First-principles data

NbSe2, sheet, +1% biaxial strain in its plane
functional: r2SCAN
remark: without LO-TO splitting
top optical phonon: 287 cm⁻¹

Al3BiO6 in R3
functional: SevenNet-0 (machine-learned potential)
remark: without LO-TO splitting
top optical phonon: 730 cm⁻¹

ordered In0.75Ga0.25Se in P3m1
functional: LDA
remark: without LO-TO splitting
top optical phonon: 266 cm⁻¹

Ga4PAs3 in Amm2, +3% biaxial strain in the (001) plane, other dimensions held
functional: PET-OMat-S (machine-learned potential)
remark: without LO-TO splitting
top optical phonon: 297 cm⁻¹

platinum diphosphide in C2/c
functional: PBEsol
remark: without LO-TO splitting
top optical phonon: 483 cm⁻¹

Cd2Se2Te3Zn3 in Cm
functional: Stillinger-Weber (force field)
remark: without LO-TO splitting
top optical phonon: 302 cm⁻¹

tetragonal rutile tin dioxide, +1.5% isotropic strain within the (110) plane
functional: r2SCAN
remark: without LO-TO splitting
top optical phonon: 741 cm⁻¹
measured: unstrained SnO2 (rutile, P42/mnm): highest zone-centre phonon 779.2 cm⁻¹ (powder, Raman)

antiperovskite BInSc3 in Pm-3m
functional: PET-MAD-S 1.6 (machine-learned potential)
remark: without LO-TO splitting
top optical phonon: 465 cm⁻¹

zinc-blende GaAs in F-43m, +2.25% shear strain between [110] and [001]
functional: MACE-MPA-0 (machine-learned potential)
remark: without LO-TO splitting
top optical phonon: 249 cm⁻¹
measured: unstrained GaAs (F-43m): highest zone-centre phonon 269 cm⁻¹ (far-infrared ellipsometry)

Li2O in Fm-3m, +2% biaxial strain in the (111) plane
functional: rigid-ion Morse (force field)
remark: without LO-TO splitting
top optical phonon: 557 cm⁻¹
measured: unstrained Li2O (antifluorite, Fm-3m): highest zone-centre phonon 520 cm⁻¹ (powder, Raman spectroscopy)

AsB8N6P in Pmm2
functional: PBE+D3(BJ)
remark: without LO-TO splitting
top optical phonon: 1576 cm⁻¹

ordered Sn0.5Si0.5O2 in Cmmm, -1% isotropic strain within the (001) plane
functional: PBEsol
remark: without LO-TO splitting
top optical phonon: 848 cm⁻¹